DFT results

PET-OMat-S (machine-learned potential) gives SrAgIrGe₂ (I4̄m2, #119) (remark: without LO-TO splitting) a top zone-centre optical mode of 203 1/cm. PET-OMAD-S (machine-learned potential) gives CaLaCdCu (F4̄3m, #216) (remark: without LO-TO splitting) a top zone-centre optical mode of 169 1/cm. PET-OMat-S (machine-learned potential) predicts that In₅PN₂Sb₂ (C2/m, #12) (remark: without LO-TO splitting) has a top zone-centre optical mode of 369 1/cm. PBEsol gives Al₂AsSb (R3m, #160) (remark: without LO-TO splitting) a top zone-centre optical mode of 362 1/cm. PBEsol gives Ga2SiTe (I-42d) (-1% uniaxial strain along [001]) (remark: without LO-TO splitting) a top zone-centre optical mode of 401 1/cm. r²SCAN gives orthorhombic BeSiN2 (Pna21) (+1.6% biaxial strain in the (001) plane, other dimensions held) (remark: without LO-TO splitting) a top zone-centre optical mode of 925 1/cm. r²SCAN gives Cd₇S₃Te₄ (Imm2, #44) (remark: without LO-TO splitting) a top zone-centre optical mode of 279 1/cm. PBEsol gives zinc metasilicate (Amm2, #38) (remark: without LO-TO splitting) a top zone-centre optical mode of 976 1/cm. In experiments on ZnO (P63mc), the highest zone-centre phonon is 551.7 cm⁻¹ (single crystal, 10 K, inelastic neutron scattering). BLYP predicts that B4 zinc monoxide (remark: without LO-TO splitting) has a top zone-centre optical mode of 513 1/cm. r²SCAN predicts that YZr₄O₉ (P1, #1) (at a pressure of 10 GPa) (remark: without LO-TO splitting) has a top zone-centre optical mode of 696 1/cm. PET-OMat-S (machine-learned potential) gives Nb₂WCN₂ (Amm2, #38) (strained +3% in shear between [010] and [001]) (remark: without LO-TO splitting) a top zone-centre optical mode of 637 1/cm. PBEsol predicts that CoPt₂Pd (P4/mmm, #123) (remark: without LO-TO splitting) has a top zone-centre optical mode of 257 1/cm. HSE06 gives Fr₂MoOI₅ (I4mm, #107) (uniaxially strained by -3% along [110]) (remark: not the ground state; without LO-TO splitting) a top zone-centre optical mode of 1025 1/cm. PBEsol predicts that BaSrPtGa (R3m) (remark: without LO-TO splitting) has a top zone-centre optical mode of 184 1/cm. PET-MAD-S 1.6 (machine-learned potential) gives Cu₂ZnSiS₂Te₂ (C2, #5) ((001) biaxial strain, ε = -0.75%) (remark: without LO-TO splitting) a top zone-centre optical mode of 450 1/cm. rVV10 gives Sr4AgAs (P2/m) (on the lattice of Ba4AgAs) (remark: without LO-TO splitting) a top zone-centre optical mode of 127 1/cm.